formula & symmetry & case & theory & result & experiment \\
\hline
SrCu$_{2}$O$_{2}$ & No. 141 & - & B3LYP & enthalpy of formation -1.62 eV atom⁻¹ & - \\
ScPd$_{4}$P$_{2}$ & No. 136 & - & r²SCAN & net magnetization 0.00 μ_B/atom & - \\
KPb$_{7}$Ti$_{15}$TcO$_{40}$ & No. 8 & - & r2SCANh & enthalpy of formation -2.75 eV atom⁻¹ & - \\
Li15CuNi4(PO4)8 & P1 & - & r2SCAN+U & shear modulus 31 GPa; Young's modulus E 78 GPa & - \\
ZrMnZn$_{4}$ & No. 216 & (100) face & r²SCAN & vacuum work function 4.25 eV & - \\
Li$_{8}$PbCd$_{4}$Sn$_{3}$Te$_{16}$ & No. 115 & Ag at an interstitial site ($\mathrm{Ag_{i}}$) & r2SCAN+rVV10 & change in cell volume induced by one extra silver atom 20.4 Å³; difference in total cell magnetic moment (with minus without one interstitial Ag atom) 0.87 μB & - \\
MgMo$_{6}$Se$_{8}$ & No. 2 & - & r²SCAN & crystal density 6.46 g/cm^3; E$_{compound}$ − E$_{competing}$ phases 17 meV per atom; E$_{coh}$ 4.42 eV atom⁻¹; density of states at the Fermi level 0.35 per eV per atom & - \\
Cs3BO3 & R-3c & - & HSE & calculated minimum direct energy gap 2.83 eV; calculated band gap in the presence of spin-orbit coupling 2.81 eV & - \\
La$_{3}$BiO & No. 221 & (100) face & r2SCAN+rVV10 & surface energy 0.84 J/m² & - \\
caustic potash & No. 14 & - & r²SCAN & volume per atom 13.6 Å3/atom & volume = 14.04 Å³/atom (diffraction) \\
TiVSb4 & P4/mcc & (211) surface & r²SCAN & surface energy 0.74 J/m² & - \\
LiInSeS & No. 164 & - & r2SCAN+rVV10 & volume per atom 24.3 Å3/atom & - \\
ferroelectric lithium metaniobate & - & - & r²SCAN & incompressibility 117 GPa & bulk modulus = 112 GPa \\
Ba$_{10}$Th$_{5}$Ta$_{8}$W$_{2}$N$_{30}$ & No. 87 & - & r²SCAN & net magnetization 0.00 μ_B/atom & - \\
NaSn$_{2}$Sb$_{2}$ & No. 166 & - & r2SCAN+rVV10 & enthalpy of formation -0.19 eV atom⁻¹ & - \\
Hf$_{9}$PdZn$_{3}$Pb & No. 194 & - & r2SCAN+rVV10 & volume per atom 20.3 Å3/atom & - \\